Simulation summary

Crystal  Symmetry  Case  Method  Remark  Result  observed
spinel iron chromium sulfide  -  external pressure of 4 GPa  PET-OMat-S (machine-learned potential)  -  average volume per atom 16.7 Å³ per atom  FeCr2S4 (Fd-3m) at ambient pressure: volume 17.85 Å³/atom (diffraction)
Hg5S4Se  Cm  -  MACE-MPA-0 (machine-learned potential)  -  lowest zone-center optical phonon frequency (negative if imaginary) 22.52 cm⁻¹  -
Th3Ge2  P4/mbm  (001) biaxial strain, ε = -2.25%  r2SCAN meta-GGA  without LO-TO splitting  highest Γ-point phonon frequency 197 cm⁻¹  -
dhcp copper  -  +1.5% [11-20] uniaxial strain, lateral dimensions fixed  DFT-LDA  -  electronic DOS g(EF) 0.302 states/eV per atom; average electron speed at the Fermi level 9.837 10⁵ m/s; total energy per atom referenced to zero strain 1.884 meV per atom; σ (uniaxial, tension positive) 3.765 GPa  -
lithium niobate  R3m  -  DFT (PBE)  -  static εr 23.7  LiNbO3 (R3c): static permittivity 28 (single crystal, 298 K, component along modulating field)
ordered Hf0.75Zr0.25O2  P2/m  external pressure of 3 GPa  PET-MAD-S 1.6 (machine-learned potential)  -  average volume per atom 12.4 Å³ per atom  -
ordered In0.125Al0.875  P4/mmm  -  DFT (PBEsol)  -  average volume per atom 17.4 Å³ per atom  -
CoPdSi2  P21/m  [100]–[010] shear strain: +3.6%  DFT (PBE)  -  average distance from each atom to its closest neighbor 2.317 angstrom; shortest Pd nearest-neighbour distance 2.428 angstrom; maximum distance from Pd to its first-shell neighbors 2.904 angstrom  -
GeSi13  R3m  -  optB88-vdW  -  me* 0.27 m0  -
Hf2Zr2Se3S5  -  sheet, +3% biaxial strain in its plane  HSE06 hybrid DFT  -  calculated smallest valence-to-conduction band gap at the same k-point 1.902 eV  -
Zr2Au  I4/mmm  -  MACE-MPA-0 (machine-learned potential)  without LO-TO splitting  highest Γ-point phonon frequency 208 cm⁻¹  -
ordered Cd0.5Zn0.5Se  P-4m2  -  PW91  without LO-TO splitting  highest Γ-point phonon frequency 185 cm⁻¹  -